Calculated properties

When the (001) surface plane of B1 Li1 O2 (P4₁2₁2) is calculated with DFT-r2SCAN, the surface energy is 0.8 J/m2.
We ran r2SCAN+rVV10 on ordered InSb₀.₁₂₅As₀.₈₇₅ (F-43m) and found that its volume is 29 Å³/atom.
We ran DFT-r2SCAN on Cu4 O4 Ta1 (P2/c) and found that its magnetic moment is 0.0 μB/atom.
When Bi1 O2 (C2/c) is calculated with r2SCAN+rVV10, the bulk modulus is 93 GPa.
We ran DFT-r2SCAN on Fe5 Ti2 W8 (P4₂/mnm) and found that its bulk modulus is 229 GPa.
We ran PBEsol+DMFT at 600 K with a fixed double counting on C1 Nb2 Si1 (P6₃/mmc) and found that its magnetic ions' share of the states at the poorer edge of the gap by DMFT, taken as 0 if there is no gap or a wide band sets it is 0.00 %.
When Mg3WP4 (P-1) is calculated with r2SCAN+rVV10, the theoretical least direct gap is 0.70 eV.
When F12 In1 Mo3 (R-3) is calculated with DFT-r2SCAN (remark: the magnetic order is undecided), the magnetic moment is 0.2 μB/atom.
When NiGa2Sb3 (Imm2) is calculated with r2SCAN+rVV10, the formation energy is 0.0 eV/atom.
We ran DFT-r2SCAN on Ba1 O4 Zn3 (C222₁) and found that its theoretical least direct gap is 1.91 eV.
We ran DFT-HSE06 on F2 Na2 O1 Zn1 (Cmc2₁) and found that its theoretical least direct gap is 4.26 eV.
We ran HSE06 fit to orders on Cu1 F6 Tl1 (Fm-3m) (transition: Néel) and found that its mean-field Néel temperature by the fit to orders in HSE06 is 87 K, its Curie-Weiss temperature by the fit to orders in HSE06 is -235 K, its magnon bandwidth by the fit to orders in HSE06 is 43 meV and its magnon speed by the fit to orders in HSE06 is 26.1 km/s.
We ran DFT-r2SCAN on Be23Si5N22 (Pm) and found that its volume is 7 Å³/atom.
We ran DFT-r2SCAN on Mn1 Ta5 Ti2 (Pn-3m) and found that its largest atomic moment is 3.45 μB, its magnetisation is 0.00 T, its size of the spin polarisation at Fermi level is 0.00 % and its lead of parallel spins over the best other order is -150 meV per magnetic atom.
When Ge2 N5 Ti1 Zr1 (P2/c) is calculated with DFT-r2SCAN, the volume is 12 Å³/atom.
We ran DFT-HSE06 on B1 Cu1 S2 (Pmc2₁) and found that its theoretical band gap is 2.3 eV. In the lab, B1 Cu1 S2 (I-42d) shows an optical gap of 3.61 eV (at an unstated temperature, by diffuse reflectance, on a powder).